Formula	Space group	Case	Theory	Remark	Result	observed
Sc3Pd2Zn7	C2/m	Ni-on-Pd substitution, 1 of 6 replaced	r²SCAN+rVV10	doubtful: it includes the strain energy of another functional's geometry	ΔE_sub 0.8 eV	-
Pb3CdS4	Imm2	-	PBEsol	-	hole conductivity effective mass (directional harmonic mean) 0.213 m₀	-
Nb3Co2RuSi3	Amm2	-	r²SCAN	-	ΔEf -0.6 eV per atom	-
Fe2Co	P-3m1	(10-10) face, d_slab = 6.9 Å	HSE06	-	mean density of states in a window of roughly ±0.2 eV centred on EF 0.270 states/eV per atom; DOS spin polarization near EF -13.49 %; largest atomic spin magnetic moment 3.282 μB	-
chalcopyrite AgAlS2	-	-	revPBE0	-	theoretical widest band gap in the vicinity of the Fermi level 4.011 eV; theoretical energy gap between occupied and unoccupied states 4.011 eV	band gap = 3.13 eV (single crystal, room-temperature gap)
RuPdGa2	Fm-3m	(110) face, d_slab = 8.5 Å	r²SCAN+SOC	-	mean density of states in a window of roughly ±0.2 eV centred on EF 0.468 states/eV per atom	-
SrNiH6	R-3m	neutral H-site vacancy, 32 atoms/cell	PBEsol	doubtful	net spin magnetic moment per cell 0.335 μB; largest atomic spin magnetic moment 0.137 μB	-
K2SrNiN6O12	Fm-3	neutral Sr-on-K antisite defect, 44-atom simulation cell, with respect to the elemental phases	r²SCAN	doubtful	formation energy -1.3 eV	-
PdAu3Cu2In3	P-62m	neutral Cu self-interstitial, 27 atoms/cell	r²SCAN+SOC	-	mean density of states in a window of roughly ±0.4 eV centred on EF 0.308 states/eV per atom	-
Zr2SiGeO8	I-4m2	-	MACE-MPA-0+D3(BJ) (machine-learned potential)	-	compression modulus 206 GPa	-
CsBeCuS2	Cmme	Mg-on-Be substitution, 1 of 8 replaced	r²SCAN	-	lattice parameter a 5.652 Å; b-axis length 13.56 Å; unit-cell parameter c 5.984 Å; average distance from the dopant site to its 4 nearest neighbors 2.415 Å; change in average atomic volume 2.014 %	-
CsRhSe2	R3m	neutral Se vacancy (site 1 of 2), 28-atom cell, from the pure elements	r²SCAN	-	formation energy 2.8 eV	-